Within HSEsol, ordered Mg<sub>0.8</sub>Cd<sub>0.2</sub>S (I4/m) is found to have a net magnetic moment μ of 0.00 μB/atom.
Within r²SCAN, Hg<sub>2</sub>ReF<sub>6</sub> (C2/m) is found to have a net magnetic moment μ of 0.00 μB/atom.
Within PBE, Cs<sub>13</sub>Au<sub>4</sub>Bi<sub>3</sub> (R3) is found to have a net magnetic moment μ of 0.00 μB/atom.
Within r²SCAN, K2PdC4 (P-3m1) is found to have a net magnetic moment μ of 0.00 μB/atom.
YbOCl (R-3m) was studied in r2SCAN+rVV10 (remark: the magnetic order is undecided), where its net magnetic moment μ equals 0.33 μB/atom. When it is measured, the saturation moment per atom is 0.5333 μB (layered trigonal R-3m, single crystal, in a saturating field, along c, 1.8 K, vibrating sample magnetometry).
Ruddlesden-Popper Sr2HfO4 (I4/mmm) was studied in r²SCAN, where its net magnetic moment μ equals 0.00 μB/atom.
TlCl (P6<sub>3</sub>/mmc) was studied in HSE06+D3, where its net magnetic moment μ equals 0.00 μB/atom.
Within r2SCAN+U, CsRbCr2F6 (I422) is found to have a net magnetic moment μ of 0.00 μB/atom.
BaIn2Te4 (I422) was studied in HSEsol, where its net magnetic moment μ equals 0.00 μB/atom.
Sc<sub>6</sub>TeO<sub>12</sub> (R-3) was studied in r²SCAN, where its net magnetic moment μ equals 0.00 μB/atom.
BiTeF (P3m1) was studied in r2SCAN+D4, where its net magnetic moment μ equals 0.00 μB/atom.
Within r²SCAN, LiMn<sub>2</sub>(PO<sub>4</sub>)<sub>2</sub> (P1) (remark: the magnetic order is undecided) is found to have a net magnetic moment μ of 0.69 μB/atom.
Cr<sub>3</sub>GeO<sub>6</sub> (P312) was studied in r2SCAN+U, where its net magnetic moment μ equals 0.00 μB/atom.
BaIr<sub>2</sub>Sb<sub>2</sub> (P3<sub>2</sub>21) was studied in r²SCAN, where its net magnetic moment μ equals 0.00 μB/atom.
MnFeCl<sub>6</sub> (P3<sub>1</sub>) was studied in r2SCAN+U+rVV10, where its net magnetic moment μ equals 0.12 μB/atom.
Within HSE06, Ba<sub>2</sub>LaTaO<sub>6</sub> (Fm-3m) is found to have a net magnetic moment μ of 0.00 μB/atom.